formula & space group & system & method & remark & longitudinal speed of sound in a polycrystal [km/s] & transverse speed of sound in a polycrystal [km/s] & elastic Debye temperature [K] & experimental value \\
\hline
IrSiV & F$\bar{4}$3m & - & DFT-LDA & - & 5.802 & 2.858 & 386.1 & - \\
half-Heusler NiSbSc & - & - & PET-OMat-S (machine-learned potential) & - & 5.444 & 3.219 & 398.2 & - \\
Ga$_3$Y & Pm$\bar{3}$m & on the lattice of YAl3 & PET-OMat-S (machine-learned potential) & - & 4.171 & 2.333 & 287.8 & - \\
face-centered cubic Rh & - & - & GFN1-xTB (tight binding) & - & 5.073 & 2.688 & 369.0 & longitudinal speed of sound 6190 m/s (fcc, 293 K), transverse speed of sound 3470 m/s, Debye temperature 480 K (compiled low-temperature limit) \\
NaCl-type CdS & - & - & MACE-MPA-0 (machine-learned potential) & - & 4.414 & 2.309 & 279.3 & CdS (P63mc): longitudinal speed of sound 4.5 km/s (single crystal, 300 K, piezoelectrically active mode); CdS (hexagonal, point group 6mm, P63mc): transverse speed of sound 1800 m/s (single crystal, shear mode); CdS (wurtzite, P63mc): Debye temperature 219 K (0 K) \\
Fe$_3$NRh & Pm$\bar{3}$m & - & MACE-MPA-0 (machine-learned potential) & - & 5.505 & 3.019 & 444.4 & - \\
Ca$_2$O$_6$SnTi & Fm$\bar{3}$m & - & MACE-MPA-0+D3(BJ) (machine-learned potential) & - & 7.438 & 3.614 & 523.0 & - \\
Au3Li & Pm-3m & - & PET-OMAD-S (machine-learned potential) & - & 3.337 & 1.627 & 217.0 & - \\
O$_6$PbSrZr$_2$ & Fm$\bar{3}$m & - & SevenNet-0 (machine-learned potential) & - & 6.408 & 3.489 & 471.4 & - \\
FeMn$_2$Sb & F$\bar{4}$3m & - & MACE-MPA-0 (machine-learned potential) & - & 4.743 & 2.559 & 356.5 & - \\
Ni$_3$Ti & Pm$\bar{3}$m & on the lattice of TiPt3 & EAM (force field) & - & 3.910 & 1.787 & 240.6 & - \\
bcc W & - & - & GFN1-xTB (tight binding) & - & 5.177 & 2.848 & 367.1 & longitudinal speed of sound 5.22 km/s (polycrystal, 295 K), transverse speed of sound 2.89 km/s (polycrystal, 295 K), Debye temperature 400 K (calorimetric, low-temperature limit) \\
NbRu$_4$Ti & F$\bar{4}$3m & - & MACE-MPA-0 (machine-learned potential) & - & 5.473 & 2.179 & 294.9 & - \\
AsTe & Fm$\bar{3}$m & - & MACE-MPA-0 (machine-learned potential) & - & 3.720 & 2.019 & 226.8 & - \\
In$_6$IrO$_8$Si$_2$ & Fm$\bar{3}$m & - & SevenNet-0 (machine-learned potential) & - & 4.185 & 1.817 & 244.2 & - \\
half-Heusler CuMgSn & - & - & PET-OMat-S (machine-learned potential) & - & 4.375 & 2.297 & 280.9 & - \\
MnW$_3$ & Pm$\bar{3}$n & - & MACE-MPA-0 (machine-learned potential) & - & 3.681 & 2.158 & 289.9 & - \\
NaCl-type SbY & - & - & PET-OMat-S (machine-learned potential) & - & 4.152 & 2.313 & 247.1 & - \\
zinc-blende HgSe & F$\bar{4}$3m & - & DFT (PBE) & - & 2.856 & 1.351 & 144.2 & Debye temperature 151 K (from elastic constants, 10 MHz pulse-echo elastic constants) \\
GaLi$_3$ & Fm$\bar{3}$m & on the lattice of Li3Ag & MACE-MPA-0 (machine-learned potential) & - & 4.156 & 2.529 & 322.4 & - \\
vacancy-ordered double perovskite Cl$_6$Cs$_2$Pt & - & - & PET-OMat-S (machine-learned potential) & - & 2.336 & 1.337 & 138.0 & - \\
GaMo$_6$P & Pm$\bar{3}$ & - & PET-OMAD-S (machine-learned potential) & - & 6.534 & 3.612 & 492.5 & - \\
CuAu-type In$_{0.5}$Ga$_{0.5}$As & - & - & PBE+D3 & doubtful: the k-mesh, or the interpolation on it, may be too coarse & 4.278 & 2.378 & 266.1 & - \\
L12 GeNi$_3$ & - & - & PET-OMat-S (machine-learned potential) & - & 5.809 & 3.106 & 459.5 & - \\
AlMoNiW & F$\bar{4}$3m & - & MACE-MPA-0 (machine-learned potential) & - & 4.837 & 1.910 & 266.9 & - \\
CuMn4FeS8 & F-43m & - & MACE-MPA-0 (machine-learned potential) & - & 5.249 & 3.043 & 397.4 & - \\
rock-salt BaS & Fm-3m & - & MACE-MPA-0 (machine-learned potential) & - & 4.335 & 2.478 & 253.6 & - \\
CoCr$_4$O$_8$Zn & F$\bar{4}$3m & - & rigid-ion Morse (force field) & - & 7.467 & 3.837 & 584.5 & - \\
BiGa & F$\bar{4}$3m & on the lattice of GaSb & DFT-LDA & - & 3.514 & 1.668 & 184.4 & - \\
rock-salt CGe & Fm$\bar{3}$m & - & PET-OMAD-S (machine-learned potential) & - & 7.297 & 4.544 & 687.3 & - \\
PtSb & Fm$\bar{3}$m & - & DFT (PBEsol) & - & 3.811 & 1.623 & 199.8 & - \\
rock-salt ZrN & Fm-3m & - & PET-OMAD-S (machine-learned potential) & - & 7.513 & 4.251 & 618.7 & Debye temperature 515 K (B1, calorimetric, computed per mole of metal atoms only, low-temperature specific heat) \\